Simulation summary

Compound; Symmetry; Theory; Remark; Result; observed
Li2MgHg; P4/mmm; DFT (PBE); -; θD^el 219.8 K; -
In4SbAs3; P-43m; DFT (PBE); doubtful: the k-mesh, or the interpolation on it, may be too coarse; θD^el 189.6 K; -
YScNb2O8; P2; MACE-MPA-0 (machine-learned potential); -; θD^el 374.6 K; -
Ba3SrS6; Imm2; PET-OMat-S+D3(BJ) (machine-learned potential); -; θD^el 225.5 K; -
In3PSb2; Imm2, no. 44; SevenNet-0 (machine-learned potential); -; θD^el 161.8 K; -
InAlP2; Cm, no. 8; PET-MAD-S 1.6 (machine-learned potential); -; θD^el 373.1 K; -
lithium niobate-type MgTiO3; -; DFT (PBEsol); -; θD^el 712.7 K; MgTiO3 (R-3): Debye temperature 687 K (from elastic constants, from the density and sound velocities measured by Liebermann)
SnPb3Te4; Pm-3m, no. 221; r²SCAN+rVV10; -; θD^el 195.3 K; -
TiZrSnSiO8; P-1, no. 2; MACE-MPA-0 (machine-learned potential); -; θD^el 674.8 K; -
TiAgAl2; P4/mmm, no. 123; DFT (PBEsol); -; θD^el 401.1 K; -
Ti2AlGaO6; R3, no. 146; MACE-MPA-0 (machine-learned potential); -; θD^el 585.8 K; -
LiAgTaNbO6; R3, no. 146; SevenNet-l3i5 (machine-learned potential); -; θD^el 331.6 K; -
SnPbSi4C2Ge4; Cm, no. 8; PET-OMat-S (machine-learned potential); -; θD^el 332.8 K; -
Co3Ag; Pm-3m, no. 221; MACE-MPA-0 (machine-learned potential); -; θD^el 400.4 K; -
RuCoGaAl; P4mm, no. 99; DFT (PBE); -; θD^el 489.8 K; -
Cu2InAlO4; C2/m, no. 12; DFT (PBEsol); -; θD^el 438.0 K; -
GaAl3As4; Pm, no. 6; r2SCAN meta-GGA; -; θD^el 384.8 K; -
ScAl2InO6; R3, no. 146; DFT (PBEsol); -; θD^el 682.0 K; -
Hf4Ti2SiGeO16; Pmmm, no. 47; MACE-MPA-0 (machine-learned potential); -; θD^el 569.4 K; -
In4GaP2As3; Imm2, no. 44; PET-MAD-S 1.6 (machine-learned potential); -; θD^el 267.9 K; -
GaAlPSb; P2221, no. 17; DFT (PBEsol); -; "θD^el 337.7 K; mh* (harmonic average over directions) 0.164 mₑ"; -
Sc4AlGaN6; Cm; SevenNet-l3i5 (machine-learned potential); -; θD^el 548.5 K; -
ScIn2Ga3N6; Cm, no. 8; DFT (PBE); -; θD^el 468.0 K; -
ScInAl2N4; R-3m; DFT (PBE); -; θD^el 756.9 K; -